Calculated properties

When Ba₅P₄ in Cmce is calculated with SevenNet-0+D3(BJ) (machine-learned potential), the volume is 31.7 Å³/atom. In the lab, Ba5P4 (Pnma) shows a volume of 32.10 Å³/atom (diffraction).

When Zr₂Au₂C in R3̄m is calculated with hybrid DFT (HSE06), the elastic constant C33 is 234.2 GPa, the elastic constant C44 is 69.47 GPa, the Poisson's ratio (Hill average) is 0.302, the longitudinal speed of sound in a polycrystal is 4.461 km/s, the transverse speed of sound in a polycrystal is 2.375 km/s and the elastic Debye temperature is 305.1 K.

When Au2InBi in P4/mmm is calculated with HSEsol, the elastic constant C11 is 98.27 GPa, the elastic constant C12 is 101.2 GPa, the elastic constant C13 is 39.04 GPa, the elastic constant C33 is 159.4 GPa and the elastic constant C44 is -0.86 GPa.

When Zr3SSe3Te2 in P3m1 (+2.4% biaxial strain in the (0001) plane) is calculated with r2SCAN+D3(BJ), the lattice constant a is 3.913 Å, the lattice constant c is 18.80 Å, the density is 5.316 g/cm³, the mean distance to the nearest neighbour is 2.725 Å, the shortest distance from S to its first shell of neighbours is 2.603 Å and the longest distance from S to its first shell of neighbours is 2.603 Å.

We ran MACE-MPA-0 (machine-learned potential) on RbCN in Pmmn and found that its volume is 26.1 Å³/atom.

When Re₈Ge in I4/mmm is calculated with DFT-PBEsol, the lowest optical phonon at the zone centre (negative if imaginary) is 77.41 cm⁻¹.

When SnO₂ in I4̄2d is calculated with BEEF-vdW, the shear modulus (Hill average) is 5.47 GPa, the Young's modulus (Hill average) is 14.60 GPa, the elastic constant C11 is 31.66 GPa, the elastic constant C12 is 3.56 GPa and the elastic constant C13 is 12.70 GPa. In experiments on SnO2 (P42/mnm), the shear modulus is 98 GPa (polycrystal, 293 K) and the Young's modulus is 263 GPa (298 K).

When CuNi₄In in P6̄m2 is calculated with DFT-PBEsol, the density of states within about 0.2 eV of the Fermi level is 0.825 states/eV per atom.

We ran DFT (r2SCAN) on bromoform (CHBr3) in P63 (at 2 GPa) (remark: doubtful) and found that its hole mass (harmonic mean over directions) is 2.805 m_e.

When TiTaCo₄Pt₂ in Pmm2 is calculated with PET-OMat-S (machine-learned potential) (remark: without LO-TO splitting), the top optical phonon is 254 cm-1.

We ran r2SCANh on Ag₂HfSO₆ in Fm3̄m (at 2.5 GPa) and found that its volume is 10.2 Å³/atom.

When TaNbMn₂Ni₄ in P4/mmm is calculated with DFT-PBEsol, the volume is 12.2 Å³/atom.

We ran DFT (r2SCAN) on Ag₂SbAsSe₄ in Imma and found that its volume is 22.6 Å³/atom.

When PdNi₇Si₈ in Cm (-1% biaxial strain in the (010) plane) is calculated with GFN1-xTB (tight binding) (remark: doubtful: it relaxed to a cell whose proportions differ from the given one's by over 8%), the volume is 14.1 Å³/atom.

When CsAgAu₂Se₂ in C2/m (+0.8% biaxial strain in the (001) plane) is calculated with hybrid DFT (HSE06), the lattice constant a is 10.39 Å, the lattice constant b is 6.618 Å, the lattice constant c is 6.109 Å, the density is 6.284 g/cm³, the mean distance to the nearest neighbour is 2.681 Å and the shortest distance from Ag to its first shell of neighbours is 2.526 Å.

When Sn₂SiSSe₅ in P3m1 is calculated with r2SCAN+rVV10, the lattice constant a is 3.681 Å, the lattice constant c is 18.53 Å, the density is 5.288 g/cm³ and the mean distance to the nearest neighbour is 2.608 Å.